## monoclinic Ga2Al4P5As (space group Cm), (001)-plane biaxial strain: +3%
r2SCAN results
average volume per atom: 21.6 Å3/atom

## tetragonal La2AlO2 (space group I4/mmm)
r2SCAN results
average volume per atom: 23.5 Å3/atom

## body-centered cubic V, +1.5% [111] uniaxial strain
MACE-MPA-0 (machine-learned potential) results
average volume per atom: 13.2 Å3/atom
experimental value: unstrained V (Im-3m): volume 13.85 Å³/atom (diffraction)

## monoclinic HfZrTa4Mo2C6 (space group Pm)
PET-OMat-S (machine-learned potential) results
average volume per atom: 12.5 Å3/atom